We ran DFT (PBE) on In4AlP3As2 (space group P1) and found that its volume per atom is 26.3 Å³/atom.
When monoclinic SnSi₆Ge₇ (space group #5) is calculated with DFT (PBEsol), the length of lattice vector a is 12.55 Å, the cell length b is 5.617 Å, the c-axis length is 8.878 Å and the conventional-cell β is 98.16 degrees.
We ran DFT (r2SCAN) on the (11-20) surface of CaZn2P2 (space group P-3m1) (8.0 Å film) and found that its specific surface energy is 0.86 J m⁻².
When chlorine at the bromine position (2-fold site) in orthorhombic Mo₂SBr₂ (space group #63) (on 1 of 12 sublattice sites) is calculated with HSE06@PBE, the calculated widest DOS gap near the Fermi level E_F is 1.825 eV and the calculated energy separation between the highest filled and lowest empty states is 1.825 eV. In the lab, undoped Mo2SBr2 (Cmcm) shows a band gap of 1.64 eV (292 K, scanning tunnelling spectroscopy).
We ran RPBE on tetragonal Pb₅S₄Se (space group #139) (remark: doubtful: the gap is so narrow that the bands may be inverted) and found that its directionally averaged hole effective mass (harmonic mean) is 0.104 m_0.
When cubic GaLiGe (space group #216) is calculated with optB86b-vdW, the calculated electronic band gap is 0.00 eV.
We ran r2SCAN+rVV10 on an atomically thin sheet of Ga₆Te₃SeS₂ (remark: doubtful: it includes the strain energy of another functional's geometry) and found that its mixing enthalpy ΔH_mix with respect to Ga₂TeSe and Ga₂TeS in the same 2D structure is -1.685 meV atom⁻¹.
We ran DFT (PBEsol) on cubic LaPb₂PO₆ (space group #225) and found that its volume per atom is 13.2 Å³/atom.
We ran DFT (r2SCAN) on the (010) orthorhombic WTaSi₄ surface (space group #65) (film 4.0 angstroms in thickness) and found that its vacuum work function is 4.49 eV.
We ran DFT-LDA on rhombohedral antimony arsenide (space group #160) and found that its density of states within about 0.2 eV of the Fermi energy is 0.086 states/eV per atom.
When hafnium at the zirconium position in zirconium sulfocarbide MAX phase (on 1 of 16 sublattice sites) is calculated with PET-MAD-S 1.6 (machine-learned potential), the ΔE_sub is 0.10 eV.
We ran DFT (PBE) on copper at the titanium position in tetragonal TiZrHf₂O₈ (space group #82) (on 1 of 4 sublattice sites) and found that its length of lattice vector a is 5.049 Å, its c-axis length is 10.50 Å, its average distance from the dopant site to its 4 nearest neighbors is 1.893 Å and its change in average atomic volume is 0.115 %.
When chlorine at the iodine position (site 2 of 2) in orthorhombic Ru₂Br₃I₃ (space group #38) (on 1 of 12 sublattice sites) is calculated with rev-vdW-DF2 (remark: doubtful: it includes the strain energy of another functional's geometry), the ΔE_sub is -0.44 eV.
When the (101̄0) 2H-carborundum surface (space group #186) (slab thickness 8.0 Å, H-passivated) is calculated with HSE06@PBE, the IP is 5.61 eV.
We ran DFT (PBEsol) on a neutral oxygen vacancy (4-fold site) in tetragonal Nb₂SrBaO₆ (space group #123) (supercell of 30 atoms) and found that its density of states within about 0.4 eV of the Fermi energy is 0.319 states/eV per atom.
We ran DFT-LDA on the (001) NaCl-type hafnium monocarbide surface (film 20.9 angstroms in thickness) (remark: doubtful: it includes the strain energy of another functional's geometry) and found that its specific surface energy is 2.22 J m⁻². In experiments on HfC (phase not stated), the mean surface energy is 1.825 J/m² (1773 K, multiphase equilibrium).
When selenium at the chlorine position (next to 2 Li and 4 Na) in tetragonal MnLi₂Na₄Cl₈ (space group #139) (on 1 of 16 sublattice sites) is calculated with hybrid DFT (HSE06), the calculated widest DOS gap near the Fermi level E_F is 4.674 eV, the calculated energy separation between the highest filled and lowest empty states is 0.000 eV, the net μ_spin per cell is 11 μ_B and the highest spin magnetic moment among all atomic sites is 4.467 μ_B.
When a neutral rubidium vacancy in cubic rubidium cadmium trifluoride (space group #221) (40-atom host supercell, chemical potentials taken from the elemental phases) is calculated with PET-OMat-S (machine-learned potential), the ΔE_f is 4.88 eV.
We ran DFT (PBEsol) on the (110) surface of InAlN2 (space group I-42d) (6.6 Å film) and found that its electron affinity is 4.33 eV.
When an atomically thin sheet of rhombohedral Sb₂SSeTe (space group #160) (1 ML) is calculated with DFT-LDA (remark: doubtful: it includes the strain energy of another functional's geometry), the heat of formation is -0.17 eV atom⁻¹.
When ZnScGaO4 (space group Imma) is calculated with HSEsol, the calculated electronic band gap is 4.16 eV.
We ran DFT (r2SCAN) on scandium at the yttrium position in cubic Laves phase Ir₂Y (on 1 of 8 sublattice sites) and found that its ΔE_sub is 0.26 eV.
We ran PET-MAD-S 1.6+D3(BJ) (machine-learned potential) on orthorhombic ZnCdGeS₄ (space group #74) and found that its bulk modulus B_0 is 81 GPa.
When monoclinic Bi₄S₄ICl₃ (space group #6) is calculated with PBE+D3(BJ), the heat of formation is -0.75 eV atom⁻¹.